{"formula": "alpha-PbO2-type GeO2", "sg": "Pbcn", "case": "Ag substituting for Ge, 1 in 8", "xc": "PBE", "net spin moment of the cell [μB]": 0.999, "largest spin moment on one atom [μB]": 0.341}
{"formula": "Al2ScTa", "sg": "#31", "case": "(1 0 0)-oriented surface, d_slab = 3.8 Å", "xc": "BLYP", "density of states within about 0.2 eV of the Fermi level [states/eV per atom]": 1.188}
{"formula": "lithium gallium ditelluride", "sg": "#160", "case": "V(Te)⁰ defect (next to 3 Ga and 1 Li), vs. pure elements, 28 atoms/cell", "xc": "LDA", "remark": "doubtful: it includes the strain energy of another functional's geometry", "formation energy [eV]": 3.2}
{"formula": "thorium oxide sulfide", "sg": "#129", "xc": "HSE06", "calculated widest gap near the Fermi level [eV]": 2.049, "calculated gap between filled and empty levels [eV]": 2.049, "expt.": "band gap 2.22 eV (single crystal, single-crystal optical absorption)"}
{"formula": "barium disulfide", "sg": "#65", "case": "(1 0 0)-oriented surface, d_slab = 4.3 Å", "xc": "PBE", "ionization energy [eV]": 4.0}
{"formula": "cadmium metagermanate", "sg": "#167", "case": "(11-20)-oriented surface, d_slab = 7.9 Å", "xc": "rev-vdW-DF2", "remark": "doubtful: it includes the strain energy of another functional's geometry", "surface energy [J/m²]": 1.0}
{"formula": "PbSb2O6-type SrSb2O6", "sg": "P-31m", "case": "(11-20) surface, 5.4 Å film", "xc": "r2SCAN", "remark": "doubtful: it includes the strain energy of another functional's geometry", "surface energy [J/m²]": 1.2}
{"formula": "HfS3TeZr", "sg": "#8", "case": "2D sheet, number of layers: 2", "xc": "r²SCAN+D3(BJ)", "mean distance to the nearest neighbour [Å]": 2.600, "height between the outermost atoms [Å]": 9.622, "mean spacing of the layers [Å]": 6.303}